DFT results

We ran HSEsol on Li<sub>3</sub>NbSe<sub>4</sub> [Pna2<sub>1</sub>] and found that its V/N is 24.1 Å^3/atom.
We ran DFT-r2SCAN on Cu<sub>2</sub>NiGe [P-3m1] and found that its V/N is 11.9 Å^3/atom.
We ran r²SCAN+U+rVV10 on LiCuO2 [C2/m] (no spin) and found that its V/N is 9.3 Å^3/atom.
We ran r²SCAN+rVV10 on anti-bixbyite magnesium arsenide and found that its V/N is 23.4 Å^3/atom. In the lab, it shows a volume of 23.43 Å³/atom (diffraction).
We ran OFR2 on CuZnTi<sub>4</sub>N<sub>3</sub> [Cm] and found that its V/N is 11.2 Å^3/atom.
We ran DFT-r2SCAN on Sr<sub>3</sub>GeN<sub>3</sub> [R-3] and found that its V/N is 18.9 Å^3/atom.
We ran r²SCAN+rVV10 on RbY21Ni14Si14Cl14 [P-3] and found that its V/N is 23.4 Å^3/atom.
We ran DFT-r2SCAN on LiCu3 [P63/mmc] and found that its V/N is 11.6 Å^3/atom.
When K<sub>2</sub>Hf<sub>4</sub>Zr<sub>2</sub>C<sub>3</sub>O<sub>6</sub> [C2/m] is calculated with DFT-r2SCAN, the V/N is 14.5 Å^3/atom.
We ran DFT-r2SCAN on Pb<sub>2</sub>Al<sub>2</sub>O<sub>5</sub> [Pbam] and found that its V/N is 14.5 Å^3/atom.
We ran DFT-r2SCAN on VSi<sub>4</sub> [C222] and found that its V/N is 14.8 Å^3/atom.
When Y<sub>15</sub>Zr<sub>2</sub>N<sub>19</sub> [P4/mmm] is calculated with DFT-r2SCAN, the V/N is 14.7 Å^3/atom.
When TlIn<sub>11</sub>Si<sub>12</sub>Se<sub>36</sub> [P321] is calculated with HSE06+D3, the V/N is 23.6 Å^3/atom.
When ZrNiPd2 [R3m] is calculated with DFT-r2SCAN, the V/N is 15.0 Å^3/atom.
We ran DFT-r2SCAN on Ba<sub>2</sub>SrH<sub>4</sub>(CN<sub>2</sub>) [P4/mbm] and found that its V/N is 17.8 Å^3/atom.
We ran DFT-r2SCAN on YSe<sub>2</sub> (yttrium diselenide) [Immm] and found that its V/N is 25.8 Å^3/atom.
When Bi<sub>2</sub>SiS<sub>4</sub> [Ccce] is calculated with r²SCAN+rVV10, the V/N is 24.4 Å^3/atom.
We ran DFT-r2SCAN on NaCu3O4 [Pmmm] and found that its V/N is 10.7 Å^3/atom.
We ran DFT-r2SCAN on Ti3TaN2 [Cmcm] and found that its V/N is 12.6 Å^3/atom.
When AgAu<sub>3</sub>Sc<sub>2</sub>In<sub>2</sub>O<sub>8</sub> [C2/m] is calculated with DFT-r2SCAN, the V/N is 14.3 Å^3/atom.
When Co<sub>2</sub>Cr<sub>3</sub>O<sub>12</sub> [P2<sub>1</sub>/c] is calculated with DFT-r2SCAN, the V/N is 12.6 Å^3/atom.
We ran DFT-r2SCAN on LiSiSe<sub>2</sub> [P-1] and found that its V/N is 25.0 Å^3/atom.
We ran r²SCAN+rVV10 on HgIn<sub>4</sub>Te<sub>3</sub> [P2/c] and found that its V/N is 29.2 Å^3/atom.
When Mg<sub>4</sub>Ta<sub>2</sub>O<sub>9</sub> [P1] is calculated with DFT-r2SCAN, the V/N is 11.2 Å^3/atom. In the lab, Mg4Ta2O9 (P-3c1) shows a volume of 10.82 Å³/atom (diffraction).
We ran r²SCAN+rVV10 on Cs<sub>2</sub>MgBr<sub>2</sub>Cl<sub>2</sub> [I4/mmm] and found that its V/N is 34.0 Å^3/atom.
We ran DFT-PBEsol on rock-salt potassium fluoride and found that its V/N is 18.7 Å^3/atom. In the lab, KF (Fm-3m) shows a volume of 19.11 Å³/atom (diffraction).
We ran DFT-r2SCAN on c-zirconium(IV) nitride and found that its V/N is 11.1 Å^3/atom. Experimentally, it has a volume of 10.94 Å³/atom (diffraction).
We ran r²SCAN+rVV10 on HfZnAs2 [I-42d] and found that its V/N is 24.9 Å^3/atom.
We ran DFT-r2SCAN on Ca<sub>8</sub>Ge<sub>11</sub>OsO<sub>32</sub> [C2/m] and found that its V/N is 11.8 Å^3/atom.
When Mo<sub>4</sub>MnSiB<sub>2</sub> [I4/mcm] is calculated with DFT-r2SCAN, the V/N is 12.1 Å^3/atom.
We ran DFT-r2SCAN on Cu<sub>5</sub>Re<sub>2</sub>O<sub>10</sub> [P-1] and found that its V/N is 15.5 Å^3/atom.
We ran DFT-r2SCAN on Ca<sub>2</sub>MoO<sub>4</sub> [Pbca] (NSP calculation) and found that its V/N is 12.9 Å^3/atom.